Computed values

Crystal & Space group & Theory & Remark & net magnetic moment μ [μB per atom] & observed \\
\hline
K$_{3}$Ca$_{2}$La$_{3}$S$_{8}$ & R$\bar{3}$m, No. 166 & r²SCAN & - & 0.00 & - \\
SrAuP & P63/mmc & PBE & - & 0.00 & - \\
Na$_{2}$LuBiS$_{4}$ & P2/m, No. 10 & r2SCAN+rVV10 & - & 0.00 & - \\
Ta4Re5 & I4/mmm & PBE & - & 0.00 & - \\
KGaSe2 & I-42d & r2SCAN+rVV10 & - & 0.00 & - \\
Th$_{3}$Fe$_{4}$Ge$_{4}$ & I4/mmm, No. 139 & r²SCAN & - & 0.00 & - \\
CeHg2F8 & I-42m & r2SCAN+rVV10 & - & 0.00 & - \\
Mn$_{3}$CN & C2/m, No. 12 & r²SCAN & - & 0.00 & - \\
CsAuHg & Pnma & r²SCAN & - & 0.00 & - \\
Na$_{5}$InS$_{4}$ & I222, No. 23 & r²SCAN & - & 0.00 & - \\
Ca3Fe2O5Br2 & Cmmm & r2SCAN+rVV10 & - & 0.00 & - \\
Cs$_{2}$ZnPdF$_{6}$ & I4/mmm, No. 139 & r2SCAN+rVV10 & - & 0.00 & - \\
LiCuO$_{2}$ & Cmcm, No. 63 & r2SCAN+rVV10 & - & 0.00 & - \\
Rb$_{2}$CrSe$_{2}$ & Ibam, No. 72 & r²SCAN & - & 0.00 & - \\
CsRbWO$_{4}$ & Pnma, No. 62 & HSEsol & - & 0.00 & - \\
Mn$_{2}$OCl$_{2}$ & Fdd2, No. 43 & r²SCAN & - & 0.00 & - \\
CrSbSe3 & Pnma & r²SCAN & - & 0.60 & saturation moment per atom = 0.6 μB (polycrystal, saturation magnetisation by VSM at 1.8 K) \\
half-Heusler ZrPdSn & - & r²SCAN & - & 0.00 & - \\
ZrH$_{3}$ (zirconium trihydride) & Pm$\bar{3}$n, No. 223 & PBE & - & 0.00 & - \\
spinel cobalt ferrite & - & HSE06 & - & 1.00 & saturation moment per atom = 0.529 μB (spinel) \\
Ir3Zn & Pm-3m & PBE & - & 0.00 & - \\
SiP$_{2}$ (silicon diphosphide) & P$\bar{4}$2m, No. 111 & r²SCAN & - & 0.00 & - \\
MnV$_{5}$O$_{6}$ & C2/m, No. 12 & PBE+U & the magnetic order is undecided & 0.00 & - \\
NdBi$_{2}$O$_{4}$Cl & P4/mmm, No. 123 & r2SCAN+rVV10 & 4f moments left out & 0.00 & - \\